Calculations on GdHf6TaO16 (space group P1) with r²SCAN yield a B0 of 147 GPa.
With r2SCAN+rVV10, we obtain for orthorhombic Na2SbOF5 (space group Pmn21, No. 31) a B0 of 40 GPa.
With r2SCAN+rVV10, we obtain for monoclinic AgAl(AsO4)F (space group C2/c, No. 15) a B0 of 126 GPa.
Calculations on monoclinic Cs6RhPd23Te12 (space group Cm, No. 8) with r²SCAN yield a B0 of 39 GPa.
With r²SCAN, we obtain for tetragonal TiPd3 (space group I4/mmm, No. 139) a B0 of 194 GPa.
With r²SCAN, we obtain for cubic AcOsGe3 (space group Pm-3n, No. 223) a B0 of 109 GPa.
Calculations on rhombohedral ordered Hg0.25Cd0.75Te2 (space group R-3, No. 148) with r2SCAN+rVV10 yield a B0 of 46 GPa.
Calculations on monoclinic Ca3LaH9 (space group Cm, No. 8) with r²SCAN yield a B0 of 48 GPa.
With r²SCAN, we obtain for RbNa11Rh6F36 (space group P3) a B0 of 34 GPa.
With r²SCAN, we obtain for orthorhombic SrPtZn (space group Pnma, No. 62) a B0 of 73 GPa.
Calculations on hexagonal ordered AcTe0.5Se0.5 (space group P63/mmc, No. 194) with r2SCAN+rVV10 yield a B0 of 62 GPa.
Calculations on triclinic ScVO4 (space group P-1, No. 2) with r²SCAN yield a B0 of 87 GPa. Experimentally, ScVO4 (zircon, I41/amd) has a bulk modulus of 178 GPa (300 K, high-pressure powder XRD).
With r²SCAN, we obtain for tetragonal PbLa2S4 (space group I-42d, No. 122) a B0 of 68 GPa.
With r²SCAN, we obtain for MoSi2CN3 (space group Pnma) a B0 of 104 GPa.
With r2SCAN+rVV10, we obtain for Ac3GeTe2 (space group I4/mmm) a B0 of 54 GPa.
With GGA-PBEsol, we obtain for orthorhombic ThNiCu (space group Pnma, No. 62) a B0 of 117 GPa.
With r²SCAN, we obtain for rhombohedral PtGaAl (space group R-3m, No. 166) a B0 of 139 GPa.
With r2SCAN+rVV10, we obtain for monoclinic CsAlTe2 (space group C2/c, No. 15) a B0 of 22 GPa.
Calculations on orthorhombic HfZrMnFeSi2 (space group Pmc21, No. 26) with r²SCAN yield a B0 of 141 GPa.
With r²SCAN, we obtain for monoclinic WOs2Ir (space group P2/m, No. 10) a B0 of 390 GPa.
Calculations on orthorhombic Nb4IrB4 (space group Immm, No. 71) with r²SCAN yield a B0 of 279 GPa.
With r²SCAN, we obtain for triclinic Ba3MoO6 (space group P1, No. 1) a B0 of 94 GPa.
Calculations on BaWS4 (space group Pnna) with r²SCAN yield a B0 of 24 GPa.
Calculations on rhombohedral Cs6PdI4 (space group R-3c, No. 167) with r2SCAN+rVV10 yield a B0 of 9 GPa.
Calculations on rhombohedral Ba2BiAlO6 (space group R-3m, No. 166) with r²SCAN yield a B0 of 116 GPa.
With r²SCAN, we obtain for Sr3YbO4 (space group Pm-3m) a B0 of 100 GPa.
Calculations on triclinic Ba4Mn4MoO3(PO4)(P2O7)3 (space group P1, No. 1) with r2SCAN+U yield a B0 of 59 GPa.
Calculations on monoclinic Cs2Hf9N12 (space group C2/m, No. 12) with r²SCAN yield a B0 of 129 GPa.
Calculations on monoclinic Sc11W5O32 (space group P2, No. 3) with r2SCAN+U yield a B0 of 184 GPa.
Calculations on BaAg3Al2 (space group Cmcm) with r²SCAN yield a B0 of 60 GPa.
Calculations on tetragonal Ti16N15 (space group P4/mmm, No. 123) with r²SCAN yield a B0 of 277 GPa.
With r2SCAN+rVV10, we obtain for trigonal CuGe2SiSbTe (space group P3m1, No. 156) a B0 of 65 GPa.